ordered Ta0.5Nb0.5C (P-6m2, no. 187); DFT (PBE); volume: 11.6 Å³/atom
GaAlCO (P3m1, no. 156); DFT (PBEsol); volume: 12.0 Å³/atom
rutile TiO2 (P42/mnm); MACE-MPA-0 (machine-learned potential); volume: 10.7 Å³/atom [experiment: volume 10.38 Å³/atom (diffraction)]
WMoP2SbAs (Cm, no. 8), (1+1) SL; DFT (PBEsol); volume: 16.8 Å³/atom
rock-salt calcium selenide (Fm-3m, no. 225); PET-MAD-S 1.6 (machine-learned potential); volume: 26.2 Å³/atom
AlGaPSb (Pm, no. 6), (1+1) SL; DFT (PBE); volume: 25.3 Å³/atom
In4Ga2Sb3As3 (Pmn21, no. 31), (2+2) SL; DFT (r2SCAN); volume: 29.8 Å³/atom
HfZrW2N4 (P-3m1, no. 164), (2+2) SL; DFT (PBE); volume: 11.1 Å³/atom
Pb2CSn (P-4m2, no. 115); DFT (PBEsol); volume: 26.2 Å³/atom
ThPSe (P4/nmm); DFT (r2SCAN); volume: 23.4 Å³/atom
A15 Nb3Sb; PW91; volume: 18.5 Å³/atom [experiment: volume 18.24 Å³/atom (diffraction)]
WTeSe (P63mc); DFT-LDA; volume: 21.7 Å³/atom
CsSnI2Br perovskite (P4/mmm, no. 123); MS2; volume: 45.0 Å³/atom
fcc tin; PET-OMat-S (machine-learned potential); volume: 28.0 Å³/atom [experiment: Sn (I41/amd): volume 27.05 Å³/atom (diffraction)]
ordered GaSb0.5As0.5 (P-4m2, no. 115), (3+3) SL; DFT (PBEsol); volume: 25.5 Å³/atom
CdZnSSe (P3m1, no. 156); DFT (PBEsol); volume: 23.6 Å³/atom
ordered Al0.5Ga0.5P (P-4m2, no. 115), (2+2) SL; DFT (PBE); volume: 20.9 Å³/atom
HfVAl2Sb2 (F222, no. 22); MACE-MPA-0 (machine-learned potential); volume: 19.2 Å³/atom
ordered Mo0.5W0.5B4 (Pmmm, no. 47), (1+1) SL; DFT (r2SCAN); volume: 8.5 Å³/atom
NiPdGe2 (Pmn21), 2 + 2 superlattice; DFT (PBEsol); volume: 14.9 Å³/atom
Cu (Fm-3m); vdW-DF-cx; volume: 11.4 Å³/atom [experiment: volume 11.81 Å³/atom (diffraction)]
4H-gold; DFT (PBEsol); volume: 17.0 Å³/atom [experiment: Au (Fm-3m): volume 16.88 Å³/atom (293 K, diffraction)]
Ti2Pt2GeSi (P-4m2, no. 115); PET-MAD-S 1.6+D3(BJ) (machine-learned potential); volume: 16.9 Å³/atom
LiBiTiSnO6 (R3, no. 146), (1+1) SL; DFT (r2SCAN); volume: 12.0 Å³/atom
Nb3In (Pm-3n); SevenNet-l3i5 (machine-learned potential); volume: 19.0 Å³/atom [experiment: volume 18.64 Å³/atom (diffraction)]
rock-salt hafnium nitride; rev-vdW-DF2; volume: 11.5 Å³/atom [experiment: volume 11.53 Å³/atom (diffraction)]
Pt2SeSTe2 (P3m1, no. 156), (1+1) SL; PBE+D3(BJ); volume: 21.0 Å³/atom
Y2MnNiCo2 (Pmma, no. 51), (1+1) SL; DFT (PBEsol); volume: 14.9 Å³/atom
PbCdSeTe (R3m, no. 160); DFT-LDA; volume: 26.9 Å³/atom
Na2O (Fm-3m); MACE-MPA-0 (machine-learned potential); volume: 14.6 Å³/atom [experiment: volume 14.25 Å³/atom (diffraction)]
ZrTiSiGe (Pm); DFT (r2SCAN); volume: 16.8 Å³/atom
alpha-aluminum; WC; volume: 16.1 Å³/atom [experiment: volume 16.60 Å³/atom (diffraction)]